{"formula": "BaRh", "sg": "Pnma", "case": "(100) surface", "xc": "r²SCAN", "work function [eV]": 1.84}
{"formula": "CsLiO", "sg": "Pnma", "xc": "HSE06+D3", "calculated electronic band gap [eV]": 3.68}
{"formula": "ClV⁺ center in 3C-SiC with a side Sn atom and a back Ge atom under (−0.8, +2, 0)% strain", "xc": "Our DFT code (PBE, 216 sites)", "zero-field splitting D [MHz]": 943.1, "rhombic ZFS parameter [MHz]": 12.1, "a_iso(¹³C) at C1 [MHz]": 84.6, "dipolar coupling constant b for ¹³C on site C1 [MHz]": 20.0}
{"formula": "ScSe2Tl(11-20) surface", "sg": "R-3m", "xc": "r2SCAN+rVV10", "semilocal ionization energy [eV]": 4.13, "electron affinity E_ea calculated with a semilocal XC functional [eV]": 3.47}
{"formula": "Al4ErLa", "sg": "R-3m", "xc": "r²SCAN", "E_f [eV/atom]": -0.55}
{"formula": "LiYF4", "sg": "I41/a", "xc": "HSE06", "calculated electronic band gap [eV]": 10.41, "measured": "optical gap 10.7 eV (single crystal, reflection spectra)"}
{"formula": "Rh2B", "sg": "I4/mcm", "case": "(001) surface", "xc": "PBE", "remark": "perhaps lowered by a distortion", "surface formation energy [J/m^2]": 1.76}
{"formula": "TlGeCl7", "sg": "P-3", "case": "(0001) surface", "xc": "band alignment in G0W0 (on r2SCAN's bands)", "G₀W₀ ionisation potential (IP) [eV]": 9.75, "EA (G0W0) [eV]": 5.07}
{"formula": "30-nm-thick Ba-doped Ga26In10N36", "xc": "VASP (PBE+U)", "defect level position above E_v [eV]": 1.030, "classical barrier for electron capture [eV]": 0.324, "log10 of the nonradiative SRH lifetime [s]": -5.82}
{"formula": "CCa3N2S2", "sg": "C2/m", "xc": "r²SCAN", "E_f [eV/atom]": -1.70}
{"formula": "IrLu2Ni(111) surface", "sg": "Fm-3m", "case": "spin-paired calculation", "xc": "r²SCAN", "surface formation energy [J/m^2]": 1.53}
{"formula": "cubic CsMgPO4·6H2O", "xc": "r²SCAN", "V/N [Å3/atom]": 10.1, "measured": "volume 10.09 Å³/atom (295 K, diffraction)"}
{"formula": "LaZrRh2", "sg": "Pm-3m", "case": "(110) surface", "xc": "r2SCAN+rVV10", "surface formation energy [J/m^2]": 1.32}
{"formula": "Ba2Cu7Se6", "sg": "Amm2", "case": "element: Cu, temperature: 600, vacancies: 0", "xc": "PET-MAD, by classical dynamics", "log₁₀ D_tr of Cu in the defect-free crystal at 600 K (uMLIP-MD, value or upper bound) [cm²/s]": -5.50, "activation energy of copper self-diffusion in the pristine crystal from universal-potential molecular dynamics [eV]": 0.23}
{"formula": "tribasic sodium phosphate (Na3PO4)", "sg": "R3c", "case": "element: Na, temperature: 600, vacancies: 2", "xc": "PET-MAD corrected by r2SCAN, by classical dynamics", "log σ_ion (or upper bound) for Na at T = 600 K and 2% Na-site vacancy concentration [log₁₀ of S/cm]": -0.48, "activation energy of sodium self-diffusion with 2% vacancies on the sodium sublattice from molecular dynamics with a DFT-corrected interatomic potential [eV]": 0.18}
{"formula": "ZnTe, doped with 10^19 cm⁻³ P, grown at 800 °C with anion share 0.2", "xc": "Our DFT code (r2SCAN)", "log10 of the p-type carrier density in 1/cm³": 19.00, "acceptor binding energy [eV]": 0.0447, "log₁₀ of the concentration of compensating charges in cm⁻³": 12.76, "supersaturation (μ − μ_sat) [eV]": -0.570}
{"formula": "ZnO, doped with 10^20.6 cm⁻³ Li, grown at 1300 °C with anion share 1", "xc": "HSE (33% exact exchange) with charged-cell correction", "acceptor binding energy [eV]": 0.499}
{"formula": "yttrium oxyselenide (Y2O2Se)", "sg": "P-3m1", "xc": "evGW0 from r2SCAN", "smallest direct gap from eigenvalue self-consistent GW0 [eV]": 4.13}
{"formula": "CuKS", "sg": "Pnma", "xc": "r²SCAN", "magnetic moment [μ_B/atom]": 0.00}
{"formula": "ordered Hf0.5Ti0.5N(001) surface", "sg": "I41/amd", "xc": "r²SCAN", "E_ads(H) with this run's functional [eV]": -0.48}
{"formula": "Hf2S4Se2Ta", "sg": "R-3m", "xc": "r²SCAN", "crystallographic density D_x [g/cc]": 6.47, "energy relative to competing phases [meV atom⁻¹]": 18, "E_coh per atom [eV/atom]": 5.67, "density of states at the Fermi level [per eV per atom]": 0.15}
{"formula": "RbSnBr2Cl", "sg": "Pnma", "xc": "r2SCAN+rVV10", "V/N [Å3/atom]": 32.3}
{"formula": "BBrO3Pb2", "sg": "P321", "xc": "r2SCAN+rVV10", "m_e* [m₀]": 0.89}
{"formula": "AlSb, doped with 10^19.9 cm⁻³ Be, grown at 900 °C with anion share 0.7", "xc": "VASP (PBEsol with hybrid band edges)", "remark": "in holes, at the solubility limit", "log₁₀ of the upper limit on doping in cm⁻³": 19.47}
{"formula": "Si: silicon with 1 B and 1 F added, and 3 Si removed, in charge state −1, structure 71c8ce", "xc": "Our DFT code (PBEsol)", "energy relative to the starting structure [eV]": 0.01}
{"formula": "CrErO6Sr3", "sg": "R-3c", "xc": "r²SCAN", "remark": "4f levels left out", "calculated electronic band gap [eV]": 2.91}
{"formula": "Ba2Bi2O5", "sg": "Pmn21", "xc": "r2SCAN+rVV10", "V/N [Å3/atom]": 17.7}
{"formula": "silicon doped with aluminum to 1×10¹⁵ cm⁻³ under a strain of +0.4%", "xc": "VASP (r2SCAN)", "remark": "the next with an even envelope", "separation from the next energy level [meV]": 29.5}
{"formula": "BaCl10Pb4", "sg": "R-3m", "xc": "G0W0@r2SCAN (with r2SCAN's spin-orbit coupling added)", "smallest direct bandgap in single-shot GW (G₀W₀) with spin–orbit effects [eV]": 4.71, "calculated direct QP gap minus fundamental QP gap (G_0W_0, SOC included) [eV]": 0.05}
{"formula": "B2O6PbSn", "sg": "R-3", "xc": "HSE06", "calculated E_g^dir [eV]": 5.52}
{"formula": "SiC: 4H-SiC with 3 Cl and 1 Si added, in charge state +2, structure 6542dd", "xc": "Our DFT code (PBEsol)", "energy relative to the starting structure [eV]": 2.16}
{"formula": "CuScSe2", "sg": "P3m1", "xc": "r²SCAN", "crystallographic density D_x [g/cc]": 5.29, "energy relative to competing phases [meV atom⁻¹]": 12, "E_coh per atom [eV/atom]": 4.53, "measured": "CuScSe2 (trigonal, P-3): density 5.39 g/cm³ (X-ray)"}